Formula & Space group & Case & Method & Remark & Result & lab value \\
\hline
SiO2 (silicon dioxide) & No. 20 & - & DFT-PBEsol & - & ΔHf -2.85 eV/atom & SiO2 (P3221): formation enthalpy = -910.6 kJ/mol (298.15 K, CODATA key value) \\
Ra2SrSeS2 & No. 15 & - & DFT-r2SCAN & doubtful & harmonic mean of the directional hole effective masses 0.747 m₀ & - \\
Na3H2At & I4/mmm & - & MS-PBEl & - & volume per atom 22.3 Å³ per atom & - \\
NaAlS2 & No. 164 & - & DFT-PBEsol & - & volume per atom 17.8 Å³ per atom & - \\
TiRh2Al & No. 139 & - & r2SCAN+SOC & - & DOS within ~0.2 eV of EF 0.332 states/eV per atom; mean carrier speed at the Fermi energy 5.333 10⁵ m/s & - \\
ZrTi2Nb6 & Fmmm & - & AM05 & - & DOS within ~0.4 eV of EF 1.535 states/eV per atom & - \\
Al7P2N3Sb2 & No. 160 & - & DFT-r2SCAN & - & volume per atom 17.1 Å³ per atom & - \\
Ru4AlGa3 & No. 229 & - & DFT-r2SCAN & - & crystal density 9.893 g cm⁻³; nearest-neighbor distance averaged over all atoms 2.594 Å; lattice parameter along the a axis 5.991 Å; average distance from Al to its 8 nearest neighbors 2.594 Å; average distance from Ga to its 8 nearest neighbors 2.594 Å & - \\
CaLa2TiO6 & No. 12 & - & MACE-MPA-0 (machine-learned potential) & - & ΔHf -3.43 eV/atom & - \\
In2Al2P3Sb & No. 160 & +1% isotropic strain within the (11-20) plane & DFT-PBEsol & - & strain-induced change in total energy 2.039 meV per atom; half-trace of the in-plane stress tensor (compression negative) 1.303 GPa & - \\
Li2Tl2STe3 & No. 5 & - & DFT-HSE06 & - & electron band mass 0.20 m₀ & - \\
LiBa2TiO6 & No. 225 & - & r2SCAN+SOC & - & DOS within ~0.2 eV of EF 0.675 states/eV per atom; highest spin moment of any atom 0.468 μB; maximum absolute local orbital moment 0.008 μB & - \\
Ta3ZrW2 & No. 123 & - & r2SCAN-L & - & DOS within ~0.2 eV of EF 1.010 states/eV per atom & - \\
Rh2B3 & No. 194 & - & DFT-r2SCAN & - & crystal density 8.119 g cm⁻³; nearest-neighbor distance averaged over all atoms 2.072 Å; lattice parameter along the a axis 3.026 Å; unit cell dimension c 12.29 Å; average Rh-site bond length (7 nearest neighbors) 2.186 Å & - \\
Ag2HgSiS2Se2 & No. 42 & - & PET-MAD-S 1.6+D3(BJ) (machine-learned potential) & - & compression modulus 56 GPa & - \\
Li2MgZnSb2 & No. 115 & - & DFT-PBEsol & - & elastic modulus C13 27.64 GPa; elastic modulus C33 73.08 GPa; elastic modulus C44 31.34 GPa; ν (Hill average) 0.234; longitudinal acoustic velocity (polycrystalline average) 4.298 km s⁻¹; shear sound speed (polycrystalline) 2.533 km s⁻¹ & - \\